First-principles data

With DFT (PBEsol), we obtain for the (11-20) surface of KCaCO3F in P-6m2 (5.1 Å film) a CBM depth below vacuum of 1.65 eV.

Calculations on a (11-20) slab of Cs2FI in R-3m (4.8-Å-thick slab) with DFT (PBEsol) yield a CBM depth below vacuum of 0.41 eV.

Calculations on a (010) slab of Sn2SiGe3 in Cm (8.5 Å film with H-terminated surfaces) with HSE06 hybrid DFT yield a CBM depth below vacuum of 3.37 eV.

With revTPSS, we obtain for a (11-20) slab of CdHgSeTe in R3m (8.9-Å-thick slab) a CBM depth below vacuum of 4.11 eV.

Calculations on a (11-20) slab of Pb2SnS2Te in P3m1 (6.5-Å-thick slab) with DFT (PBE) yield a CBM depth below vacuum of 3.88 eV.

Calculations on a (10-10) slab of 2H-GaSb (11.2-Å-thick slab) with DFT (PBEsol) yield a CBM depth below vacuum of 4.10 eV. In the lab, GaSb (cubic, F-43m) shows an electron affinity of 4.06 eV (300 K).

With r2SCAN meta-GGA, we obtain for an atomically thin sheet of WSeTe in P6_3mc (layer count 1) (remark: doubtful) a CBM depth below vacuum of 3.32 eV.

With HSE06@PBE, we obtain for a sheet of Sb2S3 in Pnma (1 layer) a CBM depth below vacuum of 3.96 eV.

Calculations on an atomically thin sheet of PbBr2 in P6_3mc (3-layer stack) with rVV10 (remark: doubtful) yield a CBM depth below vacuum of 4.55 eV.

Calculations on a (110) slab of diamond (C) (8.8 Å film with H-terminated surfaces) with DFT (PBEsol) yield a CBM depth below vacuum of 0.98 eV.

Calculations on an atomically thin sheet of WSSe in R3m (3-layer stack) with PBE+D3(BJ) (remark: doubtful) yield a CBM depth below vacuum of 3.28 eV.

Calculations on a (001) slab of HfO2 in Pbca (15.1-Å-thick slab) with HSE06@PBE yield a CBM depth below vacuum of 3.26 eV. Experiment gives HfO2 (phase not stated) an electron affinity of 2.7 eV.

With HSE06@PBE, we obtain for an atomically thin sheet of tungstenite (WS2) in P6_3/mmc (3-layer stack) a CBM depth below vacuum of 3.68 eV. In experiments on WS2 (R3m), the electron affinity is 3.62 eV (film, 1 layer, inverse photoemission with UPS).

Calculations on a (0001) slab of quartz-type GeO2 (7.6-Å-thick slab) with DFT (PBEsol) yield a CBM depth below vacuum of 5.45 eV.

With MS2, we obtain for a (110) slab of rock-salt CsCl in Fm-3m (7.3-Å-thick slab) a CBM depth below vacuum of 0.98 eV.

With DFT (PBEsol), we obtain for a (010) slab of Na2PbO2 in P2_12_12_1 (10.1-Å-thick slab) a CBM depth below vacuum of 1.83 eV.

With DFT (PBEsol), we obtain for an atomically thin sheet of WMoTeS3 (remark: doubtful) a CBM depth below vacuum of 3.61 eV.

With WC, we obtain for a (11-20) slab of SnSiGe2 in P3m1 (4.1 Å film with H-terminated surfaces) a CBM depth below vacuum of 2.72 eV.

Calculations on an atomically thin sheet of Hf2SeS3 with HSE03 yield a CBM depth below vacuum of 4.99 eV.

With DFT-LDA, we obtain for an atomically thin sheet of BeCl2 in P-3m1 (3-layer stack) a CBM depth below vacuum of 1.71 eV.

Calculations on a (110) slab of MgZnO2 in P4/mmm (4.2-Å-thick slab) with PBE+D3 yield a CBM depth below vacuum of 3.36 eV.

With revTPSS, we obtain for an atomically thin sheet of AlN a CBM depth below vacuum of 2.22 eV.

With HSE06@PBE, we obtain for the (001) surface of GeSi2 in C2/m (4.5 Å film, hydrogen-capped) a CBM depth below vacuum of 2.98 eV.

With DFT (PBEsol), we obtain for an atomically thin sheet of HfSeS a CBM depth below vacuum of 5.10 eV.